Simulation summary

With r2SCAN, we obtain for a neutral Si interstitial in Si7C5Ge2 (Imm2) (28-atom host supercell) a density of states within about 0.4 eV of the Fermi energy of 0.116 states/eV per atom.

With r²SCAN+rVV10, we obtain for a neutral Ni antisite on the Ti site in Ni3TiSi4 (Pm) (32-atom host supercell) a density of states within about 0.4 eV of the Fermi energy of 0.470 states/eV per atom.

Calculations on modified-fluorite RuO2 with r²SCAN+D3(BJ) yield a density of states within about 0.4 eV of the Fermi energy of 0.503 states/eV per atom.

Calculations on Rh substituting for Pt (next to 4 Cu and 8 Pt) in CuPt6Sb (P4/mmm) (substitution level 1/24) with HISS yield a density of states within about 0.4 eV of the Fermi energy of 0.417 states/eV per atom.

With r2SCAN, we obtain for GaCdY (Cmcm) a density of states within about 0.4 eV of the Fermi energy of 0.493 states/eV per atom.

Calculations on a neutral vacancy on the Si sublattice in MnCr5Si2 (P-4m2) (32-atom host supercell) with HISS yield a density of states within about 0.4 eV of the Fermi energy of 0.483 states/eV per atom.

Calculations on Nb4Ta2C3 (Cm) with HSE06 yield a density of states within about 0.4 eV of the Fermi energy of 0.235 states/eV per atom.

With WC, we obtain for NiCuZn4Se8 (F-43m) a density of states within about 0.4 eV of the Fermi energy of 0.772 states/eV per atom.

Calculations on a neutral vacancy on the Si sublattice (site 3 of 4) in Si4C (C2/m) (30-atom host supercell) with PBEsol yield a density of states within about 0.4 eV of the Fermi energy of 0.212 states/eV per atom.

With HSE06, we obtain for a neutral Zn-on-Al antisite in BaPdZnAl (R3m) (32-atom cell) a density of states within about 0.4 eV of the Fermi energy of 0.572 states/eV per atom.

With rev-vdW-DF2, we obtain for Lu substituting for Y (15-fold site) in Zn2AgY5 (Fmmm) (substitution level 1/20) a density of states within about 0.4 eV of the Fermi energy of 1.176 states/eV per atom.

With TASK, we obtain for Ga7AuLa2 (P-4m2) a density of states within about 0.4 eV of the Fermi energy of 0.230 states/eV per atom.

With PBEsol, we obtain for Bi2In4SeS (F222) a density of states within about 0.4 eV of the Fermi energy of 0.319 states/eV per atom and an E_mix (ref. In2BiSe and In2BiS, both I41/amd) of 1.720 meV atom⁻¹.

Calculations on LaCa4Se5 (I4/mmm) with r2SCAN yield a density of states within about 0.4 eV of the Fermi energy of 0.189 states/eV per atom.

Calculations on spinel Co2GeO4 with PBEsol yield a density of states within about 0.4 eV of the Fermi energy of 0.621 states/eV per atom, a spin polarisation in the vicinity of the Fermi level of -98.99 % and a maximum site-projected spin moment of 2.517 Bohr magnetons. Measurements on it find an ordered moment of 3 μB (for Co, roughly).

With r2SCAN, we obtain for Nb4MoTa3Hf4 (I4mm) a density of states within about 0.4 eV of the Fermi energy of 1.303 states/eV per atom and an E_mix (ref. HfTaNb and HfMoNb, both P4/nmm) of 10.26 meV atom⁻¹.